crystal; symmetry; theory; E_form [eV/atom]; measured
Cr₅Ge₃; I4/mcm; optB86b-vdW; 0.01; -
YCo₃B₂; P6/mmm; HSEsol; -0.34; -
Hg₇InS₆Cl₅; P1̄; vdW-DF-cx; -0.51; -
SrAl2O4; P21; r2SCANh; -3.35; formation enthalpy = -2340.5 kJ/mol (298 K)
K₃SmAs₂S₈; C2/c; DFT-HSE06; -1.03; -
Li₂In₂SiS₆; Cc; PBE0; -1.00; -
alpha-P₄S₃; -; vdW-DF3-opt2; -0.13; formation enthalpy = -155 kJ/mol (298 K, relative to red phosphorus)
tetragonal KBH₄; -; PET-OMat (a learned potential that was trained on PBE), at its own relaxed structure and not DFT's; -0.39; KBH4 (Fm-3m): formation enthalpy = -227.4 kJ/mol, or -0.3928 eV/atom (298 K)
BaFeSi₄O₁₀; P4/ncc; r2SCAN0; -3.03; -
Bi₂CdS₄; C2/m; PBE+D3; -0.49; -
alpha-CoI₂; P3̄m1; r2SCAN+rVV10, corrected for spin-orbit coupling; -0.24; formation enthalpy = -21 kcal/mol (CdI2 type, 298 K)
MoSi2-type Hf₂Cu; -; SCAN; -0.18; -
LaFeO₃ perovskite; Pnma; DFT-PBE; -2.40; formation enthalpy = -1351 kJ/mol (compiled experimental thermochemistry)
Heusler Ni₂NbAl; -; rVV10; -0.44; -
ScCo2; Fd-3m; RPBE; -0.33; formation enthalpy = -97.49 kJ/mol (powder, direct synthesis calorimetry)
BaMgF4; Cmc21; B3LYP; -4.04; -
rocksalt YN; Fm3̄m; PET-MAD (a learned potential that was trained on r2SCAN), at its own relaxed structure and not DFT's; -1.98; formation enthalpy = -71.5 kcal/mol, or -1.55 eV/atom (fcc, 298 K)
α-La₂S₃; -; optB86b-vdW; -2.33; formation enthalpy = -1287 kJ/mol (orthorhombic)
L12 Mn₃Ir; -; PBE+D3; -0.20; -
YNiSi3; Cmmm; r2SCAN+D3; -0.74; -
CeSn₃; Pm3̄m; RPBE; -0.51; formation enthalpy = -234 kJ/mol (give or take 0.021, by direct calorimetry)
CsCl-type LaAg; -; PET-OMat (a learned potential that was trained on PBE), at its own relaxed structure and not DFT's; -0.26; -
monoclinic HfO₂; -; r2SCANh; -3.83; formation enthalpy = -1145 kJ/mol (298 K, Barin thermochemical tables)
AlB2-type ThSi₂; -; revTPSS; -0.75; formation enthalpy = -174.1 kJ/mol (hexagonal, 298 K)
MnV2O4; Fd-3m; LAK; -2.58; -
NbMn₂ Laves phase; -; r2SCAN0; 0.15; formation enthalpy = -45.2 kJ/mol (at 298 K, by drop calorimetry)
Cs2Hg3S4; Ibam; DFT-PBE; -0.59; -
L21 Mn₂VAl; -; DFT-r2SCAN; -0.36; -
stannite Cu₂CoSnS₄; -; r2SCAN+rVV10, corrected for spin-orbit coupling; -0.46; -
LaPt; Cmcm; r2SCAN, corrected for spin-orbit coupling; -1.24; formation enthalpy = -199 kJ/mol, or -1.03 eV/atom (298 K, high temperature calorimetry)
Pb2O3; P21/c; HSE06+D3; -0.93; formation enthalpy = -491.7 kJ/mol (298 K)
vacancy-ordered double perovskite Cs₂TeBr₆; -; r2SCAN+rVV10, corrected for spin-orbit coupling; -1.25; -